How well do first-principles methods describe famatinite-type Cu3AsSe4?

Young's modulus: calculated: r2SCAN meta-GGA 70 GPa; r2SCAN+rVV10 70 GPa | measured: 70 GPa (298 K)
Density: calculated: DFT (PBEsol) 5.732 g/cm³; HSEsol 5.8 g/cm³; DFT (PBE) 5.427 g/cm³; HSE06 hybrid DFT 5.57 g/cm³; r2SCAN meta-GGA 5.64 g/cm³; r2SCAN+rVV10 5.72 g/cm³; DFT-LDA 5.912 g/cm³ | measured: 5.61 g/cm³; 5.74 g/cm³ (298 K, pycnometric)
Lattice constant c: calculated: DFT (PBEsol) 10.98 Å; r2SCAN meta-GGA 11.06 Å; DFT (PBE) 11.19 Å; DFT-LDA 10.86 Å | measured: 10.957 Å (298 K)
Lattice constant a: calculated: r2SCAN meta-GGA 5.566 Å; DFT (PBEsol) 5.538 Å; DFT-LDA 5.483 Å; DFT (PBE) 5.638 Å | measured: 5.57 Å (tetragonal, sphalerite-like)
Formation energy: calculated: r2SCAN+rVV10 -0.18 eV/atom; r2SCAN meta-GGA -0.195 eV/atom; DFT (PBE) -0.155 eV/atom; HSE06 hybrid DFT -0.244 eV/atom; HSEsol -0.246 eV/atom; MACE-MPA-0 (machine-learned potential) -0.154 eV/atom; PET-OMat-S (machine-learned potential) -0.153 eV/atom; vdW-DF-C09 -0.013 eV/atom; DFT (PBEsol) -0.126 eV/atom; DFT-LDA -0.006 eV/atom; TM -0.037 eV/atom | measured: -157.2 kJ/mol, or -0.2037 eV/atom (formation enthalpy, 298 K, EMF); -150 kJ/mol, or -0.19 eV per atom (formation enthalpy, at 298 K, by electromotive force measurements); -146.3 kJ/mol, or -0.1895 eV/atom (formation enthalpy, powder, 298 K, EMF)
Transverse speed of sound: calculated: r2SCAN meta-GGA 2.16 km/s | measured: 2.1 km/s (298 K, ultrasound)
Shear modulus: calculated: r2SCAN meta-GGA 26 GPa; r2SCAN+rVV10 26 GPa | measured: 25.2 GPa (298 K, ultrasound)
Band gap: calculated: DFT-LDA 0.00 eV; DFT (PBEsol) 0.00 eV; r2SCAN meta-GGA 0.00 eV; RPBE 0.00 eV; v2-sregTM 0.00 eV; revTPSS 0.00 eV; HSEsol 0.33 eV; AM05 0.00 eV; HSE06 hybrid DFT 0.00 eV; DFT (PBE) 0.00 eV; r2SCAN+D4 0.00 eV; TM 0.00 eV; PBEsol+SOC 0.00 eV; MS-B86bl 0.00 eV | measured: 0.88 eV (298 K)
Lattice thermal conductivity at 300 K: calculated: r2SCAN meta-GGA 4.2 W/(m K) | measured: 1.9 W/(m K) (thermal conductivity, 300 K); 1.92 W/(m K) (thermal conductivity, 298 K)
Debye temperature: calculated: r2SCAN meta-GGA 260 K | measured: 169 K (300 K)